PET-MAD-S 1.6 (machine-learned potential) predicts that Ti3NbC2N2 in No. 160 has a bulk modulus of 251 GPa.

PET-OMat-S (machine-learned potential) gives Ta3Nb4Mo in No. 229 a bulk modulus of 185 GPa.

EAM (force field) predicts that TiTa2Mo3 in P4/mmm has a bulk modulus of 205 GPa.

PBEsol predicts that WNi2Cu in No. 123 has a bulk modulus of 229 GPa.

PBEsol gives Sc3Ir2Co in No. 164 a bulk modulus of 163 GPa.

PET-OMAD-S (machine-learned potential) predicts that Sc4HfCu5 in No. 123 has a bulk modulus of 95 GPa.

PBEsol predicts that TiCo in No. 63 has a bulk modulus of 192 GPa. Experiment gives TiCo (Pm-3m) a bulk modulus of 154 GPa.

PBEsol predicts that ordered Ba0.5Ca0.5O in No. 123 has a bulk modulus of 90 GPa.

PET-OMat-S (machine-learned potential) gives Pd3AuZn4 in No. 123 a bulk modulus of 129 GPa.

PBEsol gives BaSrTlInI6 in No. 146 a bulk modulus of 15 GPa.

r2SCAN gives Mg2InPN4 in No. 31 a bulk modulus of 159 GPa.

SevenNet-0 (machine-learned potential) gives Hf3Zr5In2Bi2 in Imm2 a bulk modulus of 103 GPa.

PBEsol gives Y6TaNbO14 in C2 a bulk modulus of 146 GPa.

PBEsol predicts that Rb2In2As2O in No. 12 has a bulk modulus of 28 GPa.

PBEsol predicts that Ga3AlP3Sb in R3m has a bulk modulus of 72 GPa.

PET-OMAD-S (machine-learned potential) predicts that Mg3ZrAu2 in Pmc21 (remark: doubtful: it relaxed to a cell whose proportions differ from the given one's by over 8%) has a bulk modulus of 65 GPa.

PBEsol predicts that Sr2YCu3O6 in P4/mmm has a bulk modulus of 119 GPa.

PET-OMAD-S (machine-learned potential) predicts that V4Pt5Au in No. 123 has a bulk modulus of 240 GPa.

PBEsol gives Sr2NiSbO6 in Fm-3m a bulk modulus of 163 GPa.

r2SCAN gives Pd5Ni in No. 12 a bulk modulus of 181 GPa.

SevenNet-0 (machine-learned potential) gives GaNbO4 in No. 13 a bulk modulus of 177 GPa.

MACE-MPA-0 (machine-learned potential) predicts that MgCu2SiTe2S2 in Pmn21 has a bulk modulus of 54 GPa.

MACE-MPA-0 (machine-learned potential) predicts that SrCaCo4GaB3 in C2 has a bulk modulus of 112 GPa.

r2SCAN predicts that NaZn2InS4 in No. 8 has a bulk modulus of 51 GPa.